compound; space group; theory; result; experiment
LaTaN₂O; No. 69; mBEEF; computed minimum direct band gap 1.008 eV; LaTaN2O (alloy, Imma): band gap = 2.0 eV (optical measurement)
Ca₂Cu₂AsSb; No. 187; GGA-PBEsol; computed band gap Eg 0.00 eV; -